Computed values

Crystal & Space group & Case & Functional & Remark & Result & observed \\
\hline
CaLa2ThN4 & I4/mmm & substitutional Lu impurity at the Th site, sublattice concentration 1/4 & r2SCAN+rVV10+SOC & - & substitution energy 1.34 eV & - \\
Co3Cu4Al & P3m1 & substitutional Pt impurity at the Co site (site 2 of 3), 8.33% Pt doping & r2SCAN meta-GGA & - & D(E) averaged from about 0.4 eV below to about 0.4 eV above EF 0.503 states/eV per atom; spin polarization P close to the Fermi level -49.51 %; total spin magnetic moment of the cell 20.91 μ_B; highest spin magnetic moment among all atomic sites 2.015 μ_B & - \\
Mg3Y3Pt2Al & P31m & neutral Pt vacancy, supercell of 54 atoms & rev-vdW-DF2 & - & D(E) averaged from about 0.4 eV below to about 0.4 eV above EF 0.702 states/eV per atom & - \\
Sc2NiGa & P4/mmm & neutral Ni on the Ga site, supercell of 32 atoms & r2SCAN+rVV10 & - & D(E) averaged from about 0.4 eV below to about 0.4 eV above EF 0.593 states/eV per atom & - \\
CdO & P6_3/mmc & - & r2SCAN+rVV10 & - & average volume per atom 15.4 A^3/atom & CdO (Fm-3m): volume = 12.95 Å³/atom (diffraction) \\
Co7Cu & Fm-3m & neutral Co vacancy (next to 12 Co), 32-atom cell & r2SCAN+rVV10 & - & D(E) averaged from about 0.4 eV below to about 0.4 eV above EF 0.845 states/eV per atom; spin polarization P close to the Fermi level -71.19 %; highest spin magnetic moment among all atomic sites 1.979 μ_B & - \\
TaVMoC2 & R3m & (11-20) surface, 4.5 Å film & HISS+SOC & - & vacuum work function 3.75 eV & - \\
Ga3AlP4 & I-42m & substitutional In impurity at the Ga site (site 2 of 2), sublattice concentration 1/15 & PET-OMat-S (machine-learned potential) & - & substitution energy 0.50 eV & - \\
Sc2SeS (11-20) surface & P6_3/mmc & film 5.5 angstroms in thickness & DFT (PBEsol) & - & E_surf 1.16 J/m2 & - \\
antiperovskite MgCo3C & Pm-3m & - & r2SCAN-L & - & D(E) averaged from about 0.4 eV below to about 0.4 eV above EF 0.680 states/eV per atom; spin polarization P close to the Fermi level -17.86 %; highest spin magnetic moment among all atomic sites 0.458 μ_B & - \\
K2FeC4O4 & Fddd & substitutional Rh impurity at the Fe site, sublattice concentration 1/4 & HSE06 hybrid DFT & - & calculated largest gap near EF 2.778 eV; calculated electronic gap between occupied and empty levels 0.000 eV; total spin magnetic moment of the cell 1 μ_B; highest spin magnetic moment among all atomic sites 0.082 μ_B & - \\
Ba4Ca4Zn3Cd & Cm & - & PET-OMAD-S (machine-learned potential) & - & incompressibility 14 GPa & - \\
Hg2ZnTe3 (100) surface & I-4m2 & film 11.2 angstroms in thickness & PBEsol+D3 & doubtful: it includes the strain energy of another functional's geometry & E_surf 0.36 J/m2 & - \\
GaAl4N2P3 & I-4m2 & (100) surface, 5.4 Å film & HSE06 hybrid DFT & doubtful: the gap is so narrow that the bands may be crossed or inverted & calculated direct band gap 0.399 eV & - \\
TiCoGe (100) surface & Pnma & film 6.1 angstroms in thickness & BEEF-vdW & doubtful: it includes the strain energy of another functional's geometry & E_surf 2.25 J/m2 & - \\
Sr3CaAl8 & P3m1 & substitutional La impurity at the Sr site (next to 12 Al and 4 Sr), sublattice concentration 1/9 & DFT (PBEsol) & - & substitution energy -0.65 eV & - \\
Sn2Te3 & R-3m & neutral B interstitial, supercell of 35 atoms & rVV10 & - & D(E) averaged from about 0.4 eV below to about 0.4 eV above EF 0.560 states/eV per atom & - \\
Sr12SiGe3O4 & Pm & - & DFT (PBEsol) & doubtful: the gap is so narrow that the bands may be inverted & electron band mass 0.12 mₑ & - \\
Pd3TeS2 & R32 & - & HSE06 hybrid DFT & - & calculated bandgap 0.00 eV & - \\
CaPtGa & P-6m2 & - & HSE06 hybrid DFT & - & calculated bandgap 0.00 eV & - \\
TiMoAlN & P-3m1 & neutral Ti on the Mo site, relative to the pure elements, supercell of 32 atoms & HSE06 hybrid DFT & doubtful: it includes the strain energy of another functional's geometry & energy of formation -2.66 eV & - \\
Ti3MoC4 & I4/mmm & - & PET-OMat-S (machine-learned potential) & - & C44 161.9 GPa; Poisson's ratio (Voigt–Reuss–Hill average) 0.225; longitudinal wave velocity of the polycrystalline aggregate 9.463 km/s; transverse wave speed cT in a polycrystalline solid 5.641 km/s; ΘD (elastic) 857.8 K & - \\
In2S3 & R-3c & Ag substituting for In, 1 in 16 & HSE06 hybrid DFT & - & substitution energy 3.30 eV & - \\
Sr2NiGe2 & C2/m & - & DFT (PBEsol) & - & average volume per atom 23.4 A^3/atom & - \\